Na2 Ni3 (C2/m) | HISS | magnetic moment per atom 0.48 Bohr magnetons per atom
Ca1 Se1 Te3 Zn3 (R3m), (0001) in-plane biaxial strain of +1.6%, no out-of-plane cell relaxation | DFT (r2SCAN) | wavenumber of the lowest-lying optical phonon at the Brillouin zone centre (negative if imaginary) 24.09 1/cm | mean clamped-ion dielectric constant 6.567 | mean long-wavelength refractive index 2.563
Cl6 Na2 Th1 (P3̄1m) | r2SCAN+D3(BJ)-ATM | mean clamped-ion dielectric constant 2.619 | mean long-wavelength refractive index 1.618 | Δn (ne − no) -0.055
Au4 Ba1 Sr1 (Immm) | MACE-MPA-0 (machine-learned potential) | volume 28.1 Å³/atom
Mo5 Ta4 W3 (Imm2) | SG4 | ΔHf -0.12 eV per atom
Al1 Ga3 N4 (Amm2) | hybrid DFT (HSE06) | calculated Eg 3.55 eV; vs measured: Al0.25Ga0.75N (alloy, amorphous): optical gap = 4.1 eV (film, from transmission cutoff near 300 nm, UV-visible transmission)
As4 In2 Mg1 Sn1 (I4̄2m), P = 2 GPa | SCAN+rVV10 | volume 26.8 Å³/atom
Au1 La1 Sn1 Zn2 (I4mm) | DFT (r2SCAN) | basal-plane ρe-ph at 300 K 26.70 μΩ-cm | c-axis resistivity due to electron-phonon scattering at 300 K 32.75 μΩ-cm | electron-phonon interaction constant lambda 0.593 | electronic mean free path ℓ at 300 K 6.101 nm
Br1 I2 Li2 Na1 (I4/mmm), P = 2 GPa | DFT (r2SCAN) | unit-cell edge length a 4.117 Å | cell parameter along the c axis 17.72 Å | ρ 4.098 g/cm^3 | mean NN distance 2.843 Å | distance from iodine to the closest atom in its first coordination shell 2.921 Å | longest I bond length in the first coordination shell 3.084 Å
Al1 In2 P3 (Cmc2₁) | DFT-PBEsol | volume 23.5 Å³/atom
Ba1 Cu2 P2 (I4/mmm) | DFT-PBEsol | mean density of states in a window of roughly ±0.2 eV centred on EF 0.487 states/eV per atom | Hill shear modulus 40.38 GPa | polycrystalline Young's modulus (Hill) 102.8 GPa | elastic stiffness c11 160.3 GPa | elastic stiffness c12 27.71 GPa | elastic stiffness c13 60.41 GPa
Lu1 N4 Zr3 (Cmmm) | DFT (r2SCAN) | mean density of states in a window of roughly ±0.2 eV centred on EF 0.263 states/eV per atom
InAl3N2As2 (P3m1), on the lattice of GaAl3N2As2 | DFT (r2SCAN) | mean density of states in a window of roughly ±0.2 eV centred on EF 0.070 states/eV per atom
Ga1 S1 (R3̄m), +2.25% shear deformation between [11̄00] and [0001] | HSE06+D3(BJ) | calculated Eg 2.41 eV; vs measured: Ga1 S1 (3-layer polytype, R-3m): band gap = 2.55 eV (film, room-temperature photoluminescence)
Al2 La1 Pt2 Sc1 (P3̄m1) | DFT-PBEsol | volume 19.7 Å³/atom
Ir2 V1 Zn1 (P4/mmm) | PBEsol+SOC | mean density of states in a window of roughly ±0.2 eV centred on EF 0.801 states/eV per atom
Ag3 Se4 Ta1 (P4̄3m) | PET-OMat-S (machine-learned potential) | wavenumber of the lowest-lying optical phonon at the Brillouin zone centre (negative if imaginary) 40.16 1/cm | direction-averaged lattice contribution to the thermal conductivity at 300 K 2.281 W m-1 K-1 | directionally averaged lattice thermal conductivity at 300 K without isotope scattering 2.293 W m-1 K-1
Co1 Cu1 In3 (P3m1), +3% biaxial strain parallel to (112̄0) | DFT (r2SCAN) | mean density of states in a window of roughly ±0.2 eV centred on EF 0.367 states/eV per atom | Drude plasma energy ħω_p averaged over directions 4.184 eV | direction-averaged resistivity scaling figure of merit (ρ0λ) 17.68 10⁻¹⁶ Ω m² | elastic strain energy 16.47 meV/atom | average in-plane stress (tensile positive) 4.564 GPa
W2SnP (P4mm) | HSEsol | mean density of states in a window of roughly ±0.2 eV centred on EF 0.400 states/eV per atom | average electron speed at the Fermi level 5.252 10⁵ m/s | Hill shear modulus 129.8 GPa | polycrystalline Young's modulus (Hill) 318.1 GPa | elastic stiffness c11 346.9 GPa | elastic stiffness c12 137.0 GPa
Pt4 Si3 Sn1 Ti4 (I4̄2m) | DFT-PBEsol | hole effective mass (harmonic mean over directions) 0.744 mₑ | Hill shear modulus 70.92 GPa | polycrystalline Young's modulus (Hill) 186.9 GPa | elastic stiffness c11 237.6 GPa | elastic stiffness c12 136.5 GPa
PtAl6 (C2/m) | hybrid DFT (HSE06) | ΔHf -0.33 eV per atom
Be2 O1 Te1 (P4̄m2) | DFT-PBEsol | volume 13.2 Å³/atom
Li1 Pd1 Ti1 Tl1 (F4̄3m) | DFT (r2SCAN) | ρ 9.344 g/cm^3 | mean NN distance 2.763 Å | unit-cell edge length a 6.382 Å | average of the 8 shortest interatomic distances from the Tl site 2.763 Å
Al4 Ge2 La1 Pt1 (R3̄m) | SevenNet-l3i5 (machine-learned potential) | wavenumber of the lowest-lying optical phonon at the Brillouin zone centre (negative if imaginary) 49.84 1/cm
Cd3 S1 Te3 Zn1 (R3m), (112̄0) in-plane biaxial strain of +3%, no out-of-plane cell relaxation | Stillinger-Weber (force field) | elastic strain energy 18.75 meV/atom | average in-plane stress (tensile positive) 3.191 GPa
Bi1 La1 Rb2 Te4 (P2/m) | hybrid DFT (HSE06) | calculated Eg 2.08 eV
Cd4 Hg2 S3 Se2 Te1 (C2), P = 6 GPa | DFT (r2SCAN) | volume 25.7 Å³/atom
As2 Ba1 Pt2 Sr1 (P3̄m1) | DFT (r2SCAN) | basal-plane ρe-ph at 300 K 46.05 μΩ-cm | c-axis resistivity due to electron-phonon scattering at 300 K 745.4 μΩ-cm | electron-phonon interaction constant lambda 1.086 | electronic mean free path ℓ at 300 K 2.444 nm
Al3 As2 Ga2 P3 (R3m), -0.5% biaxial strain parallel to (0001) | GFN1-xTB (tight binding) | volume 21.9 Å³/atom
Be1 Se2 Zn1 (R3̄m) | SevenNet-l3i5 (machine-learned potential) (remark: without LO-TO splitting) | highest-frequency Γ mode without LO–TO splitting 313 1/cm
VP4 (C2/c) | PBEsol+SOC | mean density of states in a window of roughly ±0.2 eV centred on EF 0.448 states/eV per atom
Ti4ZrS5Se5 (P3m1) | r2SCAN+D3(BJ) | mean density of states in a window of roughly ±0.4 eV centred on EF 0.264 states/eV per atom